r2SCAN gives MgZrIrIn (space group F-43m) an average electron effective mass of 1.06 m_0.
HSEsol predicts that Ir1 Nb7 (space group R$\bar{3}$m, No. 166) has a calculated electronic band gap of 0.00 eV.
rVV10 predicts that S1 Se1 W1 (space group P3m1, No. 156) has a calculated electronic band gap of 0.41 eV. As measured, S1 Se1 W1 (P3m1) has an optical gap of 1.89 eV (film, 1 layer, 4 K, reflectance contrast and photoluminescence).
HSE06 gives Pd5 Ti3 (space group P4/mmm, No. 123) (+1.2% strain applied along the [100] axis) a mean atomic volume of 15.3 A^3/atom.
r2SCAN predicts that Fe2PtAl3 (space group P4/mmm) (-2% uniaxial strain along [100]) has a total magnetic moment per atom of 0.09 μB per atom.
MACE-MPA-0+D3(BJ) (machine-learned potential) predicts that Ca1 O5 Te2 (space group C2/c, No. 15) (remark: without LO-TO splitting) has a highest optical phonon frequency at Γ of 762 cm^-1.
mBEEF gives Co7 Nb2 (space group C2/m, No. 12) a N(E) within ~0.2 eV of E$_{F}$ of 0.991 states/eV per atom, a spin polarisation near the Fermi level of -41.58 % and a maximum spin magnetic moment on a single atom of 1.456 μB.
PBEsol predicts that ordered In$_{0.5}$Al$_{0.5}$P$_{0.5}$Sb$_{0.5}$ (space group Pmmm, No. 47) has a mean atomic volume of 20.8 A^3/atom.
rev-vdW-DF2 predicts that Cu2NCl (space group P-6m2) has an E$_{form}$ of 0.42 eV per atom.
r2SCAN predicts that Al4 As4 B3 P3 (space group R3m, No. 160) (+1.5% strain applied along the [0001] axis) has a cell parameter a of 3.662 Å, a c-axis lattice parameter of 65.59 Å, a mass density of 3.485 g/cm3, a nearest-neighbor distance averaged over all atoms of 2.205 Å, a smallest first-neighbour distance of phosphorus of 2.202 Å and a first-shell P bond distance (max.) of 2.395 Å.
rev-vdW-DF2 gives zirconium molybdate (space group C2/m, No. 12) (-0.8% strain applied along the [001] axis) an average electron effective mass of 1.00 m_0.
LDA predicts that Ge1 Pt3 W2 (space group Cm, No. 8) has a calculated electronic band gap of 0.00 eV.